With TPSS, we obtain for B19 VPt (Pmma) a calculated band gap of 0.00 eV. Calculations on Ge2Pt3SiTi3 (Imm2, no. 44) with r2SCAN meta-GGA yield a hole mass (harmonic mean over directions) of 0.642 m_e. With HSE06 hybrid DFT, we obtain for CdPb4Se5 (R-3m, no. 166) a calculated band gap of 0.89 eV. With HSE06 hybrid DFT, we obtain for Ca2MnO6Sb (C2/m, no. 12) ([001], [010] shear strain component = +1.2%) (remark: not the ground state) a mean electron mass of 1.31 m_e. With HSE06 hybrid DFT, we obtain for ordered Sr0.5Ca0.5AgAs0.5P0.5 (P-3m1, no. 164) (+3% equibiaxial strain in (0001)) a strain normal to the (0001) plane of -2.115 %. Calculations on Fe4Ni3 (I4/mmm, no. 139) with PBEsol+DMFT yield a largest lasting moment of a d shell in the paramagnet of 2.331 μB and a largest instantaneous moment of a d shell of 2.615 μB. Calculations on Cd3PbSe3Te (Pmm2, no. 25) with r²SCANh yield a calculated band gap of 2.10 eV. With r2SCAN meta-GGA, we obtain for rutile-type CrO2 (remark: not the ground state) a density of 4.903 g/cm³, a mean distance to the nearest neighbour of 1.886 Å, a lattice constant a of 4.445 Å, a lattice constant c of 2.880 Å and a mean distance from the Cr site to its 6 nearest neighbours of 1.899 Å. As measured, it has a density of 4.89 g/cm³ (tetragonal, 298 K) and a = 4.42, c = 2.916 Å (powder XRD). Calculations on Al2C5Mo2W (R3m, no. 160) with DFT (PBEsol) yield a volume of 10.0 Å³/atom. With rVV10, we obtain for GeNi7 (P-6m2, no. 187) (+3.6% equibiaxial strain in (0001)) a volume of 11.9 Å³/atom. With r2SCAN meta-GGA, we obtain for Mg3V2S8 (R-3m) a volume of 21.7 Å³/atom. With LAK, we obtain for La2O6RuSr (R-3, no. 148) (remark: doubtful) a hole mass (harmonic mean over directions) of 4.586 m_e. Calculations on CoGaRuTa (F-43m, no. 216) (+2% equibiaxial strain in (111)) with HISS yield a density of states within about 0.2 eV of the Fermi level of 0.235 states/eV per atom, a spin polarisation near the Fermi level of 99.76 % and a largest spin moment on one atom of 1.609 μB. Calculations on TiHfZrTaSe8 (Cm) (at 1 GPa) with optB88-vdW yield a density of states within about 0.4 eV of the Fermi level of 0.376 states/eV per atom. With r2SCAN meta-GGA, we obtain for CuLi14MnO9 (P3, no. 143) (+3% equibiaxial strain in (0001)) a volume of 9.4 Å³/atom. With WC, we obtain for Cu3FeTa4 (Pmmm, no. 47) a density of states within about 0.2 eV of the Fermi level of 0.688 states/eV per atom, a spin polarisation near the Fermi level of 32.07 % and a largest spin moment on one atom of 1.202 μB. With r2SCAN meta-GGA, we obtain for FeRuSe6Sr2 (C2/m, no. 12) (remark: not the ground state) a density of states within about 0.2 eV of the Fermi level of 0.553 states/eV per atom, a spin polarisation near the Fermi level of 4.03 % and a largest spin moment on one atom of 3.461 μB. With r2SCAN meta-GGA, we obtain for Ni7Si (Fm-3m, no. 225) (remark: doubtful) a volume of 10.5 Å³/atom. With DFT (PBEsol), we obtain for Pd2Pt5Zn (I4/mmm, no. 139) (+1.2% equibiaxial strain in (100)) a volume of 14.7 Å³/atom. With r2SCAN meta-GGA, we obtain for ordered NaSn1.5Ge0.5Te3 (C2/m, no. 12) (constrained to the Ag2Sn3GeTe6 lattice) a density of states within about 0.4 eV of the Fermi level of 0.354 states/eV per atom. With DFT (PBEsol), we obtain for Al2Cu3Ti5 (P3m1, no. 156) a density of states within about 0.2 eV of the Fermi level of 0.821 states/eV per atom. Calculations on MoReSe8W2 (Imm2, no. 44) (+3% equibiaxial strain in (010)) with r²SCAN+D3(BJ) yield a density of states within about 0.4 eV of the Fermi level of 0.257 states/eV per atom, an energy relative to the unstrained cell of 18.48 meV/atom and a mean in-plane stress, positive in tension of 4.799 GPa. With r2SCAN meta-GGA, we obtain for Co2SnTi (P4/mmm, no. 123) (+0.5% equibiaxial strain in (001)) a net moment of 0.51 μB/atom. Experimentally, unstrained Co2SnTi (Fm-3m) has a saturation moment per atom of 0.5 μB (low temperature compared to Tc, SQUID magnetometry). Calculations on Fe5Ni4Pt4 (I4/m, no. 87) (pressurized to 2 GPa) with r2SCAN meta-GGA yield a calculated band gap of 0.00 eV. With HSE06 hybrid DFT, we obtain for MnNi7 (Fm-3m, no. 225) (pressurized to 16 GPa) a calculated band gap of 0.00 eV. Calculations on AgCdMgSc3 (I4/mmm, no. 139) (+1% equibiaxial strain in (110)) with HSE06 hybrid DFT yield a calculated band gap of 0.00 eV. With DFT (PBEsol), we obtain for Mg3ScTe4 (Cmmm, no. 65) a volume of 25.7 Å³/atom. With PBEsol+D3(BJ), we obtain for CdO8SnZn5 (Immm, no. 71) a volume of 10.9 Å³/atom. With DFT (PBEsol), we obtain for orthorhombic NiGe (Pnma) (+1.5% shear strain between [010] and [100]) a density of states within about 0.2 eV of the Fermi level of 0.300 states/eV per atom, an energy relative to the unstrained cell of 1.105 meV/atom and a shear stress of 1.794 GPa. Calculations on Co4Sn (R-3m, no. 166) with DFT (PBEsol) yield a density of states within about 0.2 eV of the Fermi level of 1.297 states/eV per atom, a spin polarisation near the Fermi level of -70.49 % and a largest spin moment on one atom of 1.799 μB. Calculations on Al2BGaSb4 (Imm2, no. 44) with DFT-LDA yield a density of states within about 0.2 eV of the Fermi level of 0.439 states/eV per atom. Calculations on MnFe8Ni3 (Pmmm) with HSE03 yield a calculated band gap of 0.00 eV.